[PET-MAD-S 1.6 (machine-learned potential)] C3 Nb1 Ti1 W1 (#38): formation energy = -0.34 eV atom⁻¹
[PBEsol] LiIn2SbTe2 (I-4m2), -1.5% biaxial strain in the (110) plane: lowest Γ-point phonon frequency excluding acoustic modes (imaginary reported as negative) = 34.36 cm-1
[LDA] Mg2Al2S3Te2 (P-3m1), at 1.5 GPa: calculated band-gap energy = 2.00 eV
[N12] Mn2 O1 Se1 (#156), under 1 GPa pressure: volume per atom = 12.8 Å^3/atom
[PBEsol] Cu1 I2 Rb3 (#71): volume per atom = 46.7 Å^3/atom
[r2SCAN] Be1 Cd1 Se5 Zn3 (#44): direction-averaged hole mass mh (harmonic mean) = 0.326 m_0
[mBEEF] Be1 Hg1 S4 Zn2 (#160): direction-averaged hole mass mh (harmonic mean) = 0.600 m_0
[PBEsol] Co2 P2 Y1 (#139), -0.8% (100) biaxial strain (remark: without LO-TO splitting): ω_max(Γ) = 412 cm-1
[LDA] tetragonal zircon BiVO4, -1.6% (001) biaxial strain: volume per atom = 13.8 Å^3/atom; vs measured: unstrained BiVO4 (I41/amd): volume 14.63 Å³/atom (diffraction)
[LAK] Ir2 Ta1 V5 (#115) (remark: doubtful: it includes the strain energy of another functional's geometry): formation energy = -0.57 eV atom⁻¹
[r2SCAN] Bi1 Ca2 La1 O6 (#12): volume per atom = 15.2 Å^3/atom
[TM] YZnSn2 (P4/nmm), -0.5% biaxial strain in the (001) plane: DOS near EF (about ±0.2 eV) = 0.406 states/eV per atom
[DD-r2SCANH] F6 In1 Sc1 (#225): calculated smallest valence-to-conduction band gap at the same k-point = 12.25 eV
[HSE06] Al1 As1 In1 Sb1 (#25): calculated smallest valence-to-conduction band gap at the same k-point = 0.867 eV
[HSE06+BSE] Hf1 O3 Sr1 (#167), lattice fixed to that of SrTiO3: BSE refractive index at 589 nm = 2.069
[HSE06+BSE] Ba1 Ge2 O5 (#15): BSE refractive index at 589 nm = 1.978
[MS-B86bl] BaSi2 (P6/mmm): volume per atom = 25.0 Å^3/atom; vs measured: volume 26.87 Å³/atom (diffraction)
[PBEsol] As2 Hg1 Li2 Mg1 (#115): lowest Γ-point phonon frequency excluding acoustic modes (imaginary reported as negative) = 61.23 cm-1
[PBEsol] HfMoGe (Pnma), -0.5% biaxial strain in the (010) plane: lowest Γ-point phonon frequency excluding acoustic modes (imaginary reported as negative) = 84.60 cm-1
[r2SCAN+SOC] Te1 Zn1: volume per atom = 28.6 Å^3/atom; vs measured: volume 28.08 Å³/atom (diffraction)
[HSE06+BSE] Al4CO4 (Cmc21), +1% biaxial strain in the (001) plane: BSE refractive index at 589 nm = 1.909; vs measured: unstrained Al4CO4 (orthorhombic): refractive index 1.985 (at 589 nm, least principal value)
[SOGGA11] Au1 Ba2 P1 (#225): calculated smallest valence-to-conduction band gap at the same k-point = 0.924 eV
[PBEsol+D3(BJ)] Cu2 S3 Si1 (#36), -1% (001) biaxial strain: calculated band-gap energy = 1.24 eV; vs measured: unstrained Cu2 S3 Si1 (phase not stated): band gap 2.56 eV
[vdW-DF3-opt2] Al1 Ni1 Ru1 Zr1 (#216) (remark: without LO-TO splitting): ω_max(Γ) = 280 cm-1